Simulation summary

TlCl (space group Fm-3m)
functional: DFT-LDA
volume per atom: 30 Å3/atom
measured: TlCl (Pm-3m): volume 29.68 Å³/atom (diffraction)

Ag2Cu2Al (space group R3m), +1.6% biaxial strain in the (0001) plane
functional: PET-OMAD-S (machine-learned potential)
volume per atom: 15 Å3/atom

trigonal GdLuO3 (space group P3m1)
functional: GGA-PBEsol
volume per atom: 13 Å3/atom

Hf2Ti3N5 (space group I4/mmm)
functional: GGA-PBEsol
volume per atom: 10 Å3/atom

orthorhombic HoTiFe8Co3 (space group Imm2)
functional: GGA-PBE
volume per atom: 13 Å3/atom

cubic CaTiO3 (space group Pm-3m), at 16 GPa
functional: r2SCAN meta-GGA
volume per atom: 11 Å3/atom
measured: CaTiO3 (Pnma) at ambient pressure: volume 11.17 Å³/atom (298 K, diffraction)

cubic NaLaTiTaO6 (space group F-43m)
functional: CHGNet 0.3.0 (machine-learned potential)
volume per atom: 13 Å3/atom

rhombohedral Zr3Mo2N5 (space group R-3m), P = 6 GPa
functional: PET-MAD-S 1.6 (machine-learned potential)
volume per atom: 11 Å3/atom

tetragonal LiAg3 (space group I4/mmm), under biaxial strain of +1% in the (001) plane
functional: SevenNet-0 (machine-learned potential)
volume per atom: 17 Å3/atom

monoclinic Sn2GeSiO8 (space group C2), under biaxial strain of -1.5% in the (001) plane
functional: MACE-MPA-0+D3(BJ) (machine-learned potential)
volume per atom: 16 Å3/atom

orthorhombic Ta3As5 (space group Pmmm)
functional: GGA-PBEsol
volume per atom: 17 Å3/atom

tetragonal Sr2HfZrO6 (space group P4/mmm)
functional: GGA-PBEsol
volume per atom: 14 Å3/atom

NiAs-type AlAs (space group P63/mmc)
functional: MS2
volume per atom: 18 Å3/atom
measured: AlAs (F-43m): volume 22.67 Å³/atom (diffraction)

rhombohedral CdHgSe2 (space group R3m)
functional: PBE+D3(BJ)
volume per atom: 29 Å3/atom

orthorhombic InAgO (space group Cmme)
functional: MACE-MPA-0 (machine-learned potential)
volume per atom: 20 Å3/atom

orthorhombic YTaO4 (space group Cmmm)
functional: optB88-vdW
volume per atom: 13 Å3/atom
measured: YTaO4 (P2/c): volume 12.22 Å³/atom (diffraction)

cubic PbHfO3
functional: GGA-PBEsol
volume per atom: 14 Å3/atom
measured: PbHfO3 (Pbam): volume 14.10 Å³/atom (100 K, diffraction)

MnP-type FeAs (space group Pnma), -0.8% biaxial strain in the (001) plane
functional: GGA-PBEsol
volume per atom: 13 Å3/atom
measured: unstrained FeAs (Pnma): volume 13.81 Å³/atom (diffraction)

B1 RbCl
functional: GGA-PBE
volume per atom: 38 Å3/atom
measured: volume 35.60 Å³/atom (diffraction)

cubic PtCd2 (space group Fm-3m)
functional: GGA-PBE
volume per atom: 22 Å3/atom

cubic InN (space group F-43m)
functional: PBE+D3(BJ)
volume per atom: 16 Å3/atom
measured: InN (P63mc): volume 15.39 Å³/atom (diffraction)

hexagonal TiCrP (space group P-62m), P = 15 GPa
functional: GGA-PBEsol
volume per atom: 12 Å3/atom
measured: TiCrP (P-62m) at ambient pressure: volume 12.96 Å³/atom (diffraction)

orthorhombic Si2GeO6 (space group C222)
functional: rigid-ion Morse (force field)
volume per atom: 15 Å3/atom

orthorhombic TaReMo2P4 (space group Pmm2), under biaxial strain of +2% in the (001) plane
functional: PET-MAD-S 1.6 (machine-learned potential)
volume per atom: 15 Å3/atom